DFT results

Task: estimate the HSE06, on the structure from r2SCAN, of the electrons alone, at long wavelengths result for monoclinic Gd₂SiO₅.
Answer: Δn 0.041 and refractive index n 1.863
When Gd2SiO5 (P21/c) is measured, the refractive index is 1.85 (298 K, Ce-activated).

Q: What does r2SCANh, of the electrons alone, at long wavelengths give for InGaSe₃ [P6₁]?
A: The Δn is 0.020 and the refractive index n is 2.517.

Task: estimate the HSEsol, of the electrons alone, at long wavelengths result for ordered Mg₀.₄Cd₀.₂Zn₀.₄Se [Imm2].
Answer: Δn 0.015 and refractive index n 2.305

Q: What does r2SCANh, of the electrons alone, at long wavelengths give for BaTi₅O₁₁ [P2₁/c]?
A: The Δn is 0.067 and the refractive index n is 2.251.

Q: What does r2SCANh, of the electrons alone, at long wavelengths give for InAl2As3 [Cc]?
A: The Δn is 0.024 and the refractive index n is 2.963.

Task: estimate the r2SCAN+U, of the electrons alone, at long wavelengths result for KBaCoF₆ [F-43m].
Answer: Δn 0.000 and refractive index n 1.550

Task: estimate the r2SCAN0, of the electrons alone, at long wavelengths result for Cs₂Hf₂O₅ [C2/m].
Answer: Δn 0.046 and refractive index n 1.729

Q: What does r2SCANh, of the electrons alone, at long wavelengths give for AlGeO₃ [P-31m]?
A: The Δn is 0.082 and the refractive index n is 1.788.

Q: What does HSE06, of the electrons alone, at long wavelengths give for La₂Ti₂O₇ pyrochlore?
A: The Δn is 0.000 and the refractive index n is 2.244.

Q: What does r2SCANh, of the electrons alone, at long wavelengths give for Ca2Ge3O8 [C2/m]?
A: The Δn is 0.087 and the refractive index n is 1.811.

Task: estimate the r2SCANh, of the electrons alone, at long wavelengths result for AgCdAlTe₃ [Cc].
Answer: Δn 0.029 and refractive index n 2.681

Q: What does r2SCAN, of the electrons alone, at long wavelengths give for zircon-type ZrSiO₄?
A: The Δn is 0.052 and the refractive index n is 1.969.
In experiments on it, the size of the birefringence is 0.053 (zircon, at 589 nm) and the refractive index is 1.926 (zircon, at 589 nm, natural mineral).

Q: What does r2SCAN0, of the electrons alone, at long wavelengths give for Ba₂ZnWO₆ [Fm-3m]?
A: The Δn is 0.000 and the refractive index n is 2.033.

Task: estimate the r2SCANh, of the electrons alone, at long wavelengths result for 2H-CuScO₂ [P6₃/mmc].
Answer: Δn 0.194 and refractive index n 2.235

Q: What does r2SCAN, of the electrons alone, at long wavelengths give for BiAl(BO₃)₂ [R-3]?
A: The Δn is 0.108 and the refractive index n is 1.978.

Task: estimate the HSEsol, of the electrons alone, at long wavelengths result for Cs₂ZnTiS₄ [Fddd].
Answer: Δn 0.241 and refractive index n 1.920

Task: estimate the r2SCAN, of the electrons alone, at long wavelengths result for AgAlTe2 [I-42d].
Answer: Δn 0.034 and refractive index n 2.758

Q: What does r2SCAN, of the electrons alone, at long wavelengths give for zircon-type ScVO4 [I41/amd]?
A: The Δn is 0.188 and the refractive index n is 2.160.

Task: estimate the PBE0, of the electrons alone, at long wavelengths result for PbZrO4 [I41/a].
Answer: Δn 0.171 and refractive index n 2.289

Task: estimate the r2SCANh, of the electrons alone, at long wavelengths result for Ruddlesden-Popper Ba₂SnO₄ [I4/mmm].
Answer: Δn 0.024 and refractive index n 1.956

Q: What does r2SCANh, of the electrons alone, at long wavelengths give for La₃Ga₅SiO₁₄ [P3]?
A: The Δn is 0.008 and the refractive index n is 1.888.
In the lab, La3Ga5SiO14 (P321) shows a size of the birefringence of 0.0112 (at 589.3 nm, optically positive, prism goniometry) and a refractive index of 1.9 (single crystal, in the basal plane, typical value).

Task: estimate the r2SCANh, of the electrons alone, at long wavelengths result for ordered MgSiAs₀.₅P₁.₅ [C2].
Answer: Δn 0.054 and refractive index n 2.757

Task: estimate the r2SCAN, of the electrons alone, at long wavelengths result for AgGaGeO₄ [R3c].
Answer: Δn 0.050 and refractive index n 1.614

Q: What does r2SCANh, of the electrons alone, at long wavelengths give for AgZn₂BO₄ [Pc]?
A: The Δn is 0.030 and the refractive index n is 2.000.